Simulation summary

Within optB86b-vdW, Pb3STe2 [Cmmm] (remark: doubtful: it includes the strain energy of another functional's geometry) is found to have an energy relative to the I4/mmm order of 14.18 meV/atom.

AlGa₃Sb₄ [No. 156] (+1.5% shear strain between [1-100] and [11-20]) was studied in DFT-PBE, where its energy relative to the unstrained cell equals 0.479 meV/atom and its shear stress equals 0.390 GPa.

Within DFT-PBEsol, HfO₄Zr [No. 115] (-0.8% biaxial strain in the (110) plane) is found to have a strain normal to the (110) plane of 0.326 %.

Within DFT-PBE, NbO₄Sc [No. 65] is found to have an energy of formation of -3.0 eV/atom.

Within DFT-PBEsol, NTa₂ [No. 164] (-3.6% uniaxial strain along [0001], other dimensions held) is found to have a mean distance to the nearest neighbour of 2.134 Å, a shortest distance from Ta to its first shell of neighbours of 2.134 Å and a longest distance from Ta to its first shell of neighbours of 2.134 Å.

simple cubic Bi [No. 221] was studied in DFT-PBE, where its lattice constant a equals 3.275 Å, its density equals 9.876 g/cm³ and its mean distance to the nearest neighbour equals 3.275 Å. Experiment gives Bi (R-3m) a density of 9747 kg/m³ (293 K).

H₈Li₃N₄Na [No. 82] was studied in DFT-PBEsol, where its lattice constant a equals 4.960 Å, its lattice constant c equals 11.47 Å, its density equals 1.270 g/cm³ and its mean distance to the nearest neighbour equals 1.315 Å. In experiments on it, a = 5.072, c = 11.478 Å (X-ray diffraction).

P₂Pd₃S₈ [No. 164] (-1.5% uniaxial strain along [1-100]) was studied in rev-vdW-DF2, where its hole mass (harmonic mean over directions) equals 1.210 m_e, its energy relative to the unstrained cell equals 0.312 meV/atom and its uniaxial stress, positive in tension equals -0.302 GPa.

Within DFT-HSE06, La₃O₆Sc [No. 6] (on the lattice of La3YO6) is found to have a calculated band gap of 5.1 eV.

Within DFT-PBEsol, As₂HfLi₅N [No. 123] is found to have a bulk modulus of 68 GPa.

Within r2SCAN+SOC, MoSi₆W₂ [No. 12] (+1% biaxial strain in the (010) plane) is found to have a density of states within about 0.2 eV of the Fermi level of 0.076 states/eV per atom, an energy relative to the unstrained cell of 4.452 meV/atom and a mean in-plane stress, positive in tension of 5.239 GPa.

A sheet of CuNiO4 (+3% biaxial strain in its plane) was studied in DFT-r2SCAN, where its electron affinity equals 7.9 eV.